First-principles data

Within TM, BaSrInVO6 (space group F-43m) is found to have a m$_e$* of 2.13 m0.
Within r²SCAN, NaLiZrF$_6$ (space group P312) (with the lattice vectors of NaLiTiF$_6$) (remark: doubtful) is found to have a m$_e$* of 5.28 m0.
Pu2O2S (space group P-3m1) was studied in GGA-PBEsol, where its magnetic moment per atom equals 2.00 μB per atom.
La$_2$NiO$_4$ (space group I4/mmm) (under uniaxial strain of +1.5% in the [001] direction) was studied in r²SCAN (remark: not the ground state), where its unit-cell parameter a equals 3.866 Å, its length of lattice vector c equals 12.67 Å, its crystallographic density D$_x$ equals 7.021 g/cc, its mean distance to the closest neighbouring atom equals 2.145 Å, its shortest Ni–X distance (X in the first shell) equals 1.933 Å and its longest Ni bond length in the first coordination shell equals 1.933 Å. When unstrained La2NiO4 (Fmmm) is measured, the density is 7.02 g/cm³ (powder, 298 K, from literature cell parameters, X-ray density). When unstrained La2NiO4 (I4/mmm) is measured, a = 3.869, c = 12.646 Å (diffraction).
Within r²SCAN+rVV10, V2Au (space group C2/m) is found to have a V/N of 14.5 Å³ per atom.
Ti$_2$CdBr$_4$ (space group C2/m) was studied in HSE03, where its calculated E$_g$ equals 0.00 eV.
BaCa2Ag3O6 (space group C2/m) was studied in GGA-PBEsol, where its enthalpy of formation equals -1.51 eV per atom.
PbSrAsBr (space group R3m) (on the lattice of PbSrPBr) was studied in rev-vdW-DF2, where its lowest photon energy hν with α ≥ 10 μm⁻¹ equals 2.033 eV, its R at 589 nm equals 34.15 %, its 589 nm refractive index equals 3.723, its extinction coefficient k at 589 nm equals 0.556, its 193 nm refractive index equals 0.993 and its extinction coefficient k at 193 nm equals 1.522.